DFT results

GePN3 [Cc] by HSE -> volume 12 Å³ per atom
MoHg8As7P8 [P1] by r²SCAN -> volume 25 Å³ per atom
HfMoO4 [Cmmm] by r²SCAN -> volume 12 Å³ per atom
delta-SrSiO3 by r²SCAN -> volume 14 Å³ per atom [experiment: SrSiO3 (C2/c): volume = 14.87 Å³/atom (293 K, diffraction)]
TiMoN2 [P4/mmm] by r²SCAN -> volume 10 Å³ per atom
PdTeI [P42/mmc] by r2SCAN+rVV10 -> volume 29 Å³ per atom
Sc3GaN [Pm-3m] by r²SCAN -> volume 17 Å³ per atom
KPr2Te3 [P-3m1] by r2SCAN+rVV10 -> volume 36 Å³ per atom
Ba3Fe3SbSi2O14 [P321] by HSE -> volume 14 Å³ per atom
Ba2Mg3F10 [C2/m] by r²SCAN -> volume 13 Å³ per atom
gurimite (Ba3V2O8) by HSE -> volume 16 Å³ per atom [experiment: volume = 15.70 Å³/atom (diffraction)]
Ni5Pt6 [P1] by r²SCAN -> volume 14 Å³ per atom
In2GaSb3 [I-4m2] by r2SCAN+rVV10 -> volume 33 Å³ per atom
Ba4Zr3O10 [I4/mmm] by r2SCAN+rVV10 -> volume 16 Å³ per atom
Zr5Ge4 [P63/mcm] by r²SCAN -> volume 19 Å³ per atom
SrAu2In2 [Pnma] by r2SCANh -> volume 25 Å³ per atom [experiment: volume = 24.10 Å³/atom (273 K, diffraction)]
Al17As15S48 [Cm], non-spin-polarized by optB86b-vdW -> volume 22 Å³ per atom
LiMgN [Pnma] by r2SCAN+rVV10 -> volume 10 Å³ per atom
wurtz-stannite Cu2MgSiSe4 by r²SCAN -> volume 22 Å³ per atom [experiment: volume = 21.98 Å³/atom (293 K, diffraction)]
ilmenite-type LiAsO3 by r²SCAN -> volume 9 Å³ per atom [experiment: volume = 9.48 Å³/atom (diffraction)]
Cd2TiO4 [Fd-3m] by r²SCAN -> volume 13 Å³ per atom
CaMg3Cd8Te12 [P1] by HSEsol -> volume 34 Å³ per atom
TiP4O12 [Pbcn] by r²SCAN -> volume 14 Å³ per atom
Ag8MnSb7S8 [P1] by r2SCAN+rVV10 -> volume 24 Å³ per atom